First-principles data

Compound & Space group & Case & Functional & Remark & Result & observed \\
\hline
Zn2SeS & P-4m2 & - & r²SCAN+rVV10 & - & magnetic moment 0.00 μ_B/atom & - \\
MoNi$_8$ & I4/mmm & - & r2SCAN & - & bulk modulus B 234 GPa & - \\
CdAl$_4$As$_4$S & Imm2 & temperature: 300 & Boltzmann equation in r²SCAN & - & average lattice thermal conductivity at 300 K (r2SCAN) 14.62 W m⁻¹ K⁻¹; lowest principal lattice thermal conductivity at 300 K from the phonon Boltzmann equation with r2SCAN force constants 9.88 W m⁻¹ K⁻¹; anisotropy factor κ$_{lat}$(max)/κ$_{lat}$(min) at T = 300 K from the BTE with the r2SCAN meta-GGA 2.02; mean relative phonon linewidth at 300 K (BTE, r2SCAN) 0.56 %; coherence fraction κ$_C$/(κ$_P$ + κ$_C$) at 300 K from r2SCAN BTE calculations 0.58 % & - \\
Li$_2$Ga$_7$ & Cm & - & Boltzmann equation in r²SCAN & - & r2SCAN average phonon linewidth-to-frequency ratio at 300 K 10.2 % & - \\
HfTi$_4$N$_4$ & C2/m & - & Meep, on r²SCAN & - & 365 nm extinction ratio as a wire-grid polarizer 15.1 dB; transmission of the wire grid at 365 nm 59 % & - \\
Nd2CdO2Se2 & P42/nmc & - & r²SCAN with independent particles and HSE06's gap, at long wavelengths & - & zero-frequency birefringence at the independent-particle level 0.042; static refractive index in the independent-particle approximation 2.40 & - \\
RuAs$_3$O$_7$ & C222$_1$ & - & r2SCAN & - & site magnetic moment (max.) 0.66 μ_B; spontaneous magnetization 0.00 T; magnitude of the spin polarization at the Fermi level 0.00 %; energy by which FM order is favored over the best competing order -49 meV per magnetic atom & - \\
Sr2ZnAl7 & P4mm & - & r2SCAN & - & mass per unit volume 3.31 g/cm³; formation energy with respect to competing phases -4 meV atom⁻¹; cohesion energy 3.31 eV per atom; Fermi-level density of states 0.20 per eV per atom & - \\
Ca$_3$Al$_2$P$_4$ & C2/c & - & r²SCAN's bands fitted to HSE06's (with spin-orbit coupling) & - & band gap used in the calculation (HSE06 with spin-orbit coupling) 1.90 eV & - \\
GaSbTe(101) surface & Pnma & - & r²SCAN+rVV10 & - & surface formation energy 0.44 J m⁻² & - \\
AgCdInSe$_3$ & Cm & - & HSE06 with spin-orbit coupling where it matters, at 300 K & - & HSE06 density-of-states hole mass m$_{dh}$ 1.19 m_e & - \\
cristobalite-type BPO4 & I-4 & - & the Bethe-Salpeter equation (on r²SCAN's bands) & - & BSE-calculated electron–hole binding energy of the lowest-lying spin-singlet exciton 1.434 eV; ΔE$_{ST}$ 512.4 meV; lowest bright exciton oscillator strength for optimally polarised light 16.1 per nm³; total oscillator strength density of the lowest-lying bright exciton 10.73 per nm³; energy difference ΔE between the first non-dark singlet state and the lowest singlet state 0.000 meV; energy of the first bright exciton relative to the lowest singlet exciton 584 meV & - \\
AuAlSe$_2$ & I$\bar{4}$2d & - & G0W0 with spin-orbit coupling & - & theoretical bandgap 1.27 eV & - \\
Hf4CoGa & P4/mcc & - & r2SCAN & - & mass per unit volume 12.40 g/cm³; formation energy with respect to competing phases 51 meV atom⁻¹; cohesion energy 5.82 eV per atom; Fermi-level density of states 1.20 per eV per atom & - \\
Ta2WOs & Fm-3m & - & anisotropic Eliashberg theory in PBEsol, with spin-orbit coupling & - & anisotropic Eliashberg T$_c$ with SOC 0.0 K & - \\
NaBrF$_4$ (sodium tetrafluorobromate) & I4/mcm & (100) surface & r²SCAN+rVV10 & - & valence band maximum below the vacuum level 7.94 eV & - \\
AgCuHgSiS$_4$ & I$\bar{4}$ & wavelength: 850, thickness: 800, diameter: 10, bias: 2.8, gap: HSE06, bands: hse06, shift: -0.42 & HSE06, with r²SCAN's spin-orbit correction and a shift set by hand & with an input set by hand & theoretical absorber energy bandgap (E$_g$) in the photodiode 1.02 eV & - \\
HgI7 & P-1 & - & r²SCAN+rVV10 & - & mean atomic volume 40.6 A^3/atom & - \\
BaCu$_2$O$_2$ & I4$_1$/amd & temperature: 300, mass of: Ba, mass: 87.6 & Boltzmann equation in r²SCAN+U, with Ba's mass set to 87.6 & - & fraction of κ$_L$ due to wave-like tunneling at 300 K from the r2SCAN+U Boltzmann transport equation with one element's atomic mass altered 11.18 %; ratio of four-phonon to total scattering for heat-transporting modes at T = 300 K in an r2SCAN+U BTE calculation with the mass of one atomic species altered 17.9 %; phonon mean free path at 50% cumulative lattice thermal conductivity at 300 K (BTE, r2SCAN+U, one element's mass changed) 9.4 nm; r²SCAN+U phonon BTE thermal conductivity in the a direction at 300 K with a modified mass for one atomic species 3.00 W m⁻¹ K⁻¹; lattice thermal conductivity along the b axis at 300 K (BTE, r2SCAN+U) with the atomic mass of one element modified 3.00 W m⁻¹ K⁻¹; r²SCAN+U Boltzmann transport lattice thermal conductivity κ$_{lat}$ along c at 300 K with one element assigned a different mass 2.41 W m⁻¹ K⁻¹ & - \\
InTa$_3$N$_4$ & Pm$\bar{3}$m & - & PBEsol & - & heat of formation -0.49 eV per atom & - \\
Cu$_2$ZnSnTe$_3$Se & Cm & - & r²SCAN+rVV10 & - & hyperbolic bandwidth 0.00 eV; C* 4; L* value 62; a* value -3; colour coordinate b* -2; solar absorption efficiency of a flat surface 68 % & - \\
V$_5$Ru$_2$Os(101) surface & I4/mmm & - & r²SCAN+rVV10 & - & surface formation energy 3.58 J m⁻² & - \\
Ru$_2$Ge$_3$ & P$\bar{4}$c2 & - & r2SCAN & - & theoretical direct band gap 0.46 eV & band gap 0.34 eV (tetragonal (high-temperature), high-temperature phase, from resistivity, resistivity vs temperature) \\
Ba$_2$Cu(PO$_4$)$_2$ & C2/m & - & r²SCAN+U & - & highest Γ-point phonon frequency without LO–TO splitting 1110 1/cm; ratio of strongest-line to total infrared intensity (I$_{max}$/I$_{tot}$) 29 %; integrated intensity of the strongest infrared band 2143 km/mol per formula unit; total IR intensity per unit volume 35.75 km/mol per Å³; position of the strongest IR band 935 1/cm & - \\
HfTe$_5$ (hafnium pentatelluride) & Cmcm & - & rev-vdW-DF2 & - & theoretical bandgap 0.00 eV & band gap 0.01 eV (single crystal, 4.2 K, magneto-infrared Landau level spectroscopy) \\
La3In5O12 & Ia-3d & - & r2SCAN & - & shear modulus 53 GPa; E 141 GPa & - \\
KAlTe$_2$ & I4/mcm & - & r²SCAN+rVV10 & - & shear modulus 16 GPa; E 39.2 GPa & - \\
SnAsTe3 & R3m & - & linear response in PBEsol & relaxed again to a c axis 7% shorter than its try's & λ$_e$-ph 0.70 & - \\
RbCu$_2$VS$_4$ & Ama2 & - & r2SCAN & - & lattice thermal conductivity along the a axis at 300 K from the Boltzmann transport equation with r2SCAN 0.71 W m⁻¹ K⁻¹; r2SCAN lattice thermal conductivity κ$_L$ in the b direction at 300 K from the phonon Boltzmann equation 0.35 W m⁻¹ K⁻¹; lattice thermal conductivity κ$_L$ in the c direction at 300 K from the phonon BTE with the r2SCAN functional 1.31 W m⁻¹ K⁻¹; phonon MFP at 50% of cumulative κ$_L$ at 300 K from the Boltzmann transport equation with r2SCAN 12.7 nm; mean κ$_{lat}$ at 300 K with no phonon–isotope scattering (r2SCAN phonon BTE) 0.80 W m⁻¹ K⁻¹; 4ph scattering rate Γ$_{4ph}$ normalised by the total rate for heat-carrying modes at 300 K (BTE with r2SCAN force constants) 25.0 % & - \\
Ca3CdO4 & Cmmm & - & r²SCAN0 & without LO-TO splitting & ω$_{max}$(Γ) 501 1/cm & - \\
InS & P63/mmc & - & r2SCAN & - & mean atomic volume 27.5 A^3/atom & InS (Pnnm): volume 23.29 Å³/atom (diffraction) \\
Mg$_6$Se$_5$S & P31m & temperature: 300 & HSE06 & - & HSE06 BTE lattice thermal conductivity κ$_L$ in the best-conducting direction at 300 K 14.47 W m⁻¹ K⁻¹; κ$_L$,avg (300 K, isotopically pure, BTE, HSE06) 13.89 W m⁻¹ K⁻¹; four-phonon contribution to the total scattering rate of heat-carrying phonons at 300 K (HSE06) 12.2 %; phonon mean-free-path at a normalised accumulated thermal conductivity of 0.5 at 300 K (Peierls–Boltzmann equation, HSE06) 122.4 nm; a-axis lattice thermal conductivity at 300 K (BTE, HSE06) 12.52 W m⁻¹ K⁻¹; lattice thermal conductivity along the b axis at 300 K from the Boltzmann transport equation with HSE06 12.52 W m⁻¹ K⁻¹ & - \\